Computed values

| crystal | space group | case | method | remark | result | experimental value |
|---|---|---|---|---|---|---|
| spinel ZnCr₂S₄ | - | - | vdW-DF3-opt2 | without LO-TO splitting | highest zone-center phonon frequency 383 cm-1 | - |
| fcc Pb | - | - | rVV10 | - | volume 32.6 Å³/atom | volume 30.32 Å³/atom (diffraction) |
| trirutile CoTa₂O₆ | - | - | r2SCAN | - | spin moment of Co 2.57 μB | - |
| orthorhombic Fe₇C₃ | Pnma | - | AM05 | - | elastic constant C33 456 GPa; elastic constant C44 133 GPa; elastic constant C66 69.5 GPa | - |
| rutile-type OsO₂ | - | - | AM05 | - | spin moment of Os 0.00 μB | - |
| layered LiCoO₂ | - | - | revPBE+D3 | without LO-TO splitting | highest zone-center phonon frequency 591 cm-1 | highest zone-centre phonon 595 cm⁻¹ (rhombohedral layered, Raman spectroscopy) |
| CeRh₃ | Pm3̄m | - | BLYP | - | volume 17.8 Å³/atom | volume 16.28 Å³/atom (diffraction) |
| hexagonal perovskite Ba₅Ta₄O₁₅ | - | - | BEEF-vdW | - | lattice constant a 5.860 Å; lattice constant c 11.991 Å | a = 5.79, c = 11.802 Å (powder XRD) |
| cadmoindite (CdIn₂S₄) | - | - | PBE+D3 | - | lattice constant a 10.890 Å | a = 10.797 Å (spinel) |
| AgGaTe2 | I-42d | - | B3LYP | - | volume 32.7 Å³/atom | volume 29.51 Å³/atom (diffraction) |
| wurtzite CuH | - | - | HSEsol | - | volume 7.8 Å³/atom | volume 8.36 Å³/atom (diffraction) |
| filled skutterudite CeFe4P12 | Im-3 | - | vdW-DF2 | - | volume 15.4 Å³/atom | - |
| half-Heusler ZrCoSb | F4̄3m | - | BLYP | - | isotropic shear modulus 67.1 GPa; isotropic Young's modulus 169 GPa; isotropic Poisson's ratio 0.262; elastic constant C11 229 GPa; elastic constant C12 63.5 GPa; elastic constant C13 63.5 GPa | Young's modulus 207 GPa (sound velocities) |
| trirutile MgTa₂O₆ | - | - | LDA | - | electronic permittivity 5.16 | - |
| Ca2MgSi2O7 | P-421m | - | vdW-DF-cx | - | elastic constant C33 154 GPa; elastic constant C44 27.0 GPa; elastic constant C66 58.7 GPa | C33 151 GPa (295 K, piezoelectric resonance), C44 30 GPa (295 K, piezoelectric resonance), C66 54 GPa (295 K, piezoelectric resonance) |
| cubic GaV₄S₈ | - | - | SCAN | - | net magnetic moment 0.38 μB/atom | saturation moment per atom 0.062 μB |
| Mn7SiO12 | I41/acd | - | r2SCAN | - | formation energy -2.24 eV/atom | formation enthalpy -4261 kJ/mol (braunite, powder, 298.15 K, phase equilibrium with third-law analysis) |
| ZnTe | F-43m | - | PBEsol, at 300 K with vibrations, on the crystal relaxed again in that | - | volume 28.2 Å³/atom | volume 28.22 Å³/atom (diffraction) |
| wittichenite BiCu₃S₃ | - | - | rVV10 | - | volume 19.8 Å³/atom | volume 19.26 Å³/atom (diffraction) |
| La₄FeSb₂Se₁₀ | Pbcm | - | r²SCAN+rVV10 | - | calculated least direct gap 0.33 eV | - |
| pyrite FeS₂ | - | - | revPBE+D3 | - | calculated least direct gap 0.42 eV | - |
| InPS₄ | I4̄ | - | PBE | - | lattice constant a 5.860 Å; lattice constant c 9.147 Å | a = 5.623 Å (tetragonal) |
| spinel CdCr₂Se₄ | Fd3̄m | - | optB86b-vdW | - | lattice constant a 10.780 Å | a = 10.755 Å (spinel) |
| Bi₁₂TiO₂₀ | I23 | - | r²SCAN+D4 | - | isotropic shear modulus 34.2 GPa; isotropic Young's modulus 87.2 GPa; isotropic Poisson's ratio 0.276; elastic constant C11 134 GPa; elastic constant C12 30.2 GPa; elastic constant C13 30.2 GPa | C11 125 GPa (295 K), C12 26 GPa (295 K, piezoelectric resonance) |
| chalcopyrite CdGeP2 | I-42d | on the r2SCAN structure | an optimally tuned hybrid with spin-orbit coupling | - | calculated least direct gap 1.57 eV | band gap 1.8 eV |
| LaIr₃ | R3̄m | - | r²SCAN+D3 | - | volume 18.3 Å³/atom | - |
| Si | - | - | SCAN | - | lattice constant a 5.429 Å | a = 5.43 Å (face-centred cubic) |
| cubic Laves phase NbCr₂ | - | - | PBE | - | lattice constant a 6.946 Å | a = 6.99 Å (MgCu2 type) |
| orthorhombic Cu₂CdGeS₄ | - | r²SCAN-relaxed geometry | r²SCANh | - | calculated band gap 1.49 eV | band gap 2.05 eV (orthorhombic wurtzite-like, quoted from earlier experiment) |
| CaZn₂ | Imma | - | revPBE+D3 | - | isotropic shear modulus 28.2 GPa; isotropic Young's modulus 71.7 GPa; isotropic Poisson's ratio 0.270; elastic constant C11 121 GPa; elastic constant C12 13.7 GPa; elastic constant C13 34.4 GPa | - |
| RuO2 | P42/mnm | - | r²SCANh | - | lattice constant a 4.499 Å; lattice constant c 3.107 Å | a = 4.49, c = 3.11 Å (tetragonal) |
| Ba2YInSe5 | Cmc21 | on the r2SCAN+rVV10 structure | CAM-B3LYP | - | calculated least direct gap 4.56 eV | band gap 2.31 eV (powder, diffuse reflectance) |